1. Ga4Se3S (space group R3m): HSE06 calculated bandgap energy 1.83 eV
2. InGaS2 (space group No. 140): HSE06 calculated bandgap energy 0.39 eV
3. ScAuSi (space group No. 186): r2SCAN calculated bandgap energy 0.00 eV
4. Na10Be4Si4O17 (space group No. 215): r2SCAN calculated bandgap energy 4.88 eV
5. TbInTa2O8 (space group No. 3): HSE06 (remark: 4f levels left out) calculated bandgap energy 5.26 eV
6. AgTmTe2 (space group P-421m): HSE06 (remark: 4f levels left out) calculated bandgap energy 1.39 eV
7. SbAsTe3 (space group No. 156): HSE06 calculated bandgap energy 0.54 eV
8. KBaNbO4 (space group Aem2): HSE06 calculated bandgap energy 3.17 eV
9. Ge3As2S3 (space group Pmn21): HSE06 calculated bandgap energy 1.01 eV
10. CsAu3Te2 (space group No. 164): HSE06 calculated bandgap energy 2.47 eV
11. MgHfN2 (space group No. 166): HSE06 calculated bandgap energy 2.20 eV
12. NaSbBr3F (space group No. 2): DD-r2SCANH with spin-orbit coupling calculated bandgap energy 4.71 eV
13. Mg3ScO3N (space group No. 129): DD-RSH-CAM calculated bandgap energy 2.44 eV
14. gamma-ammonium bromide (space group No. 129): HSE06 calculated bandgap energy 5.59 eV
15. SrHg3Ge (space group No. 129): r2SCAN calculated bandgap energy 0.00 eV
16. RbTl3Br3Cl (space group No. 221): r2SCAN calculated bandgap energy 2.59 eV
17. Be2Br3F (space group No. 162): HSE06 calculated bandgap energy 6.51 eV
18. Y(NH2)3 (yttrium amide) (space group No. 176): HSE06 calculated bandgap energy 4.12 eV
19. Sc16O21 (space group No. 2), no spin: r2SCAN calculated bandgap energy 0.20 eV
20. LuInF6 (space group No. 148): r2SCAN calculated bandgap energy 5.74 eV
21. Ga5Si11As4 (space group No. 160): r2SCAN calculated bandgap energy 0.00 eV
22. Ba2MgF6 (space group No. 139): r2SCAN calculated bandgap energy 7.63 eV
23. Hg(NH2)Cl (space group Pmma): r2SCAN+D3 calculated bandgap energy 2.98 eV
24. TlCrS2 (space group No. 160): HSE06 calculated bandgap energy 0.40 eV
25. BaInSn4 (space group P6/mmm): r2SCAN calculated bandgap energy 0.00 eV
26. PbSnF4 (lead tetrafluorostannate) (space group No. 13): r2SCAN+rVV10 calculated bandgap energy 3.66 eV; vs observed: PbSnF4 (fluorite, Fm-3m): band gap = 3.5 eV (quenched to room temperature)
27. MgZn12 (space group No. 148): r2SCAN calculated bandgap energy 0.00 eV
28. Rb4V2O7 (space group P-3m1): G0W0 with spin-orbit coupling calculated bandgap energy 6.18 eV
29. alpha-BiBO: DD-RSH-CAM with spin-orbit coupling calculated bandgap energy 6.49 eV; vs observed: band gap = 4.55 eV (single crystal)
30. Dy4Ge3Se3S9 (space group No. 161): r2SCAN (remark: 4f levels left out) calculated bandgap energy 2.02 eV
31. ThPd2Ge2 (space group No. 129): r2SCAN calculated bandgap energy 0.00 eV
32. RbAc2CuSe4 (space group No. 63): HSE06 calculated bandgap energy 2.10 eV